DFT results

(SF₃)(BF₄) (space group P-3, no. 147), (10-12) surface plane by r2SCAN+rVV10 (remark: perhaps lowered by a distortion) → surface energy 0.11 J/m²
Ti₂InN (space group P4/nmm, no. 129) by r²SCAN → current spin polarization (I_maj − I_min)/(I_maj + I_min) 0.00 %, smallest principal value of the plasma frequency tensor 2.18 eV, largest principal value of the plasma frequency tensor 2.29 eV, bulk resistivity times mean free path, ρ0λ 31.1 10⁻¹⁶ Ω m², resistivity times electron mean free path along the axis where the product is smallest 30.7 10⁻¹⁶ Ω m², ρλ along the worst axis 32.0 10⁻¹⁶ Ω m²
Li₂LaGaS₄ (space group I-42m, no. 121) by HSE → heat of formation -1.59 eV atom⁻¹
LiGaB₂O₅ (space group Ima2, no. 46) by r²SCAN → heat of formation -2.37 eV atom⁻¹
Cs4Li3Fe2Cr3O16 (space group P3) by r2SCAN+U → incompressibility 33 GPa
Bi₂CuO₄ (space group P4/ncc, no. 130), temperature: 300 by Boltzmann equation in PET-MAD, on a structure that the potential relaxed and DFT didn't → coherence fraction κC/κL at 300 K (MLIP, BTE) 11.00 %, relative contribution of four-phonon processes to the scattering of heat-carrying modes at 300 K, from the Boltzmann transport equation with a machine-learned potential 8.0 %, cutoff MFP giving half of the total lattice thermal conductivity at 300 K by the BTE with a machine-learned force field 37.6 nm, 300 K lattice thermal conductivity (LTC) along a from the Peierls–Boltzmann equation using a machine-learned potential 3.35 W/(m·K), b-axis lattice thermal conductivity at 300 K (machine-learned interatomic potential, phonon BTE) 3.35 W/(m·K), lattice thermal conductivity along the c axis at 300 K (BTE, MLIP) 3.73 W/(m·K)
MgAl(BO3)(CO3) (space group R3) by r2SCAN+rVV10 → net spin moment 0.00 μB/atom
KInBr₂ (space group P2₁/m, no. 11), gap: HSE06, wavelength: 589, thickness: 500 by r2SCAN+rVV10 with independent particles and HSE06's gap → polarization anisotropy of the absorption onset 2.83 eV, theoretical maximum solar cell efficiency for a film 500 nm thick 31.4 %, high-frequency dielectric constant ε∞ in the independent-particle approximation 4.74
BeSiP₂ (space group Pca2₁, no. 29) by r²SCAN → shear elastic modulus 76 GPa, Young's modulus (Y) 181 GPa
MnAlSi (space group Fdd2, no. 43), gap: HSE06, wavelength: 365, period: 100, width: 30, height: 100 by Meep, on r2SCAN+rVV10 with the gap of HSE06 → extinction ratio of the wire-grid polariser at a wavelength of 365 nm 35.1 dB, transmittance of the wire-grid polariser at a wavelength of 365 nm 71 %
TiSnO₃ (space group R-3c, no. 167) by r2SCAN+rVV10 → volume per atom 11.8 A^3/atom
LiNdO₂ (space group P2₁/c, no. 14) by r2SCAN+rVV10 (remark: 4f levels left out) → computed band gap 4.01 eV
BeSi₂C₂ (space group R3m, no. 160) by r²SCAN → computed band gap 0.21 eV
Y₆Sc₇Te₁₄(2-1-13) slab (space group R-3, no. 148) by r²SCAN → work function 3.31 eV
WO₂ (space group Fm-3m, no. 225) by HSE → heat of formation -1.67 eV atom⁻¹ [observed: WO2 (P21/c): formation enthalpy = -589.9 kJ/mol]
Si₂O (space group P6₃/mmc, no. 194) by r2SCAN+D4 → shear elastic modulus 55 GPa, Young's modulus (Y) 139 GPa
Y₃Zr₉Pt₉Au₃Sb₁₄As₂ (space group R3, no. 146) by r²SCAN → incompressibility 118 GPa
MoO2 (space group P63/mmc) by r2SCAN+rVV10 → shear elastic modulus 63 GPa, Young's modulus (Y) 160 GPa
MgSiN₂ (space group P-4m2, no. 115) by r²SCAN → ρ 3.19 g/cm3, atomization energy per atom 5.19 eV atom⁻¹ [observed: MgSiN2 (Pna21): density = 3140 kg/m³, or 3.14 g/cm³ (ceramic, 300 K)]
Mo₃O₆F₂(10-3) slab (space group P2/m, no. 10) by r²SCAN (remark: perhaps lowered by a distortion) → surface energy 0.67 J/m²
Sn4O7 (space group P2/m), temperature: 300 by r²SCAN → four-phonon scattering fraction for heat-carrying modes at 300 K from the Boltzmann transport equation with r2SCAN 5.0 %, Λ50 at 300 K (phonon BTE, r2SCAN) 41.5 nm
Ca₃YbVO₅ (space group Cm, no. 8) by r2SCAN+U → shear elastic modulus 87 GPa, Young's modulus (Y) 213 GPa
ordered W₀.₇₅Mo₀.₂₅(310) slab (space group Pm-3n, no. 223) by r2SCAN+rVV10 → surface energy 3.94 J/m²
Gd₆BeI₁₂ (space group R-3, no. 148) by r²SCAN → volume per atom 40.0 A^3/atom